Compound, Space group, System, observed, Functional, Remark, ω_max(Γ) [cm⁻¹]
TaRhNiMn, I-4m2, -, -, MACE-MPA-0 (machine-learned potential), not the ground state; without LO-TO splitting, 224
TaPt, Cmcm, +1.5% biaxial strain in the (010) plane, -, r2SCAN, without LO-TO splitting, 176
YScAl2N4, C2/m, -, -, r2SCAN, without LO-TO splitting, 688
Li2BeSi, F-43m, -, -, PET-OMAD-S (machine-learned potential), without LO-TO splitting, 475
C15 NbCr2, -, +0.5% biaxial strain in the (001) plane, -, r2SCAN, without LO-TO splitting, 406
YSI, Pmmn, -, -, r2SCAN+D3(BJ), without LO-TO splitting, 315
Ti2Mo2C3, C2/m, "+2.25% biaxial strain in the (001) plane, other dimensions held", -, PET-OMat-S (machine-learned potential), without LO-TO splitting, 683
Eu2GaAl, R3m, -, -, rVV10, without LO-TO splitting, 284
GeNbSi2C3Sn, Cm, -, -, PET-MAD-S 1.6 (machine-learned potential), without LO-TO splitting, 769
CdMg4S4Se, I-4m2, "-4.5% biaxial strain in the (110) plane, other dimensions held", -, r2SCAN, without LO-TO splitting, 433
YScO3, Imma, at 5 GPa, -, r2SCAN, without LO-TO splitting, 734
Rb3SeO4H, P-43m, on the lattice of Cs3SeO4H, -, r2SCAN, without LO-TO splitting, 824
Cu2TeS, Cmc21, -, -, r2SCAN, without LO-TO splitting, 295
BaAl2SiSe6, P1, -, -, HSE06, without LO-TO splitting, 449
In4LaY, F-43m, -, -, PBEsol, without LO-TO splitting, 207
Be3P2, P63/mmc, -, -, r2SCAN+D4, without LO-TO splitting, 738
MgB2SiO6, R-3, -, -, PET-MAD-S 1.6 (machine-learned potential), without LO-TO splitting, 1245
Ge2Sn3, R3m, +3% biaxial strain in the (0001) plane, -, r2SCAN, without LO-TO splitting, 219
Mg2SnSiP4, I-4, -, -, r2SCAN, without LO-TO splitting, 461
CuPd2In, Fm-3m, on the lattice of HfPd2In, -, HSE06, without LO-TO splitting, 130
Co2RuSn, Fm-3m, -, -, r2SCAN, without LO-TO splitting, 224
FeCr2S4, C2/m, -, "FeCr2S4 (cubic spinel, Fd-3m): highest zone-centre phonon = 380 cm⁻¹ (single crystal, FIR reflectivity)", SevenNet-0 (machine-learned potential), without LO-TO splitting, 405
Sc3Pd2Cu, P4/mmm, -, -, PET-OMat-S (machine-learned potential), without LO-TO splitting, 231
BaAl2Te4, I422, -, -, r2SCAN, without LO-TO splitting, 353
TaVMoIr, F-43m, -, -, PBEsol, without LO-TO splitting, 225
BaPdInGa, R3m, -, -, PET-MAD-S 1.6 (machine-learned potential), without LO-TO splitting, 177
GeSi6C, R3m, at 5 GPa, -, PBEsol, without LO-TO splitting, 760
ZrCuAg, I4mm, -, -, PET-OMAD-S (machine-learned potential), without LO-TO splitting, 215
MgHfAu4Zn2, P4/mmm, -, -, MACE-MPA-0 (machine-learned potential), without LO-TO splitting, 228
Zr3Pd, Pm-3n, -, -, PBEsol, without LO-TO splitting, 239
Ti4Zr, I4/m, -, -, PBEsol, without LO-TO splitting, 229
Cd3As2O8, P-1, -, -, MACE-MPA-0 (machine-learned potential), without LO-TO splitting, 788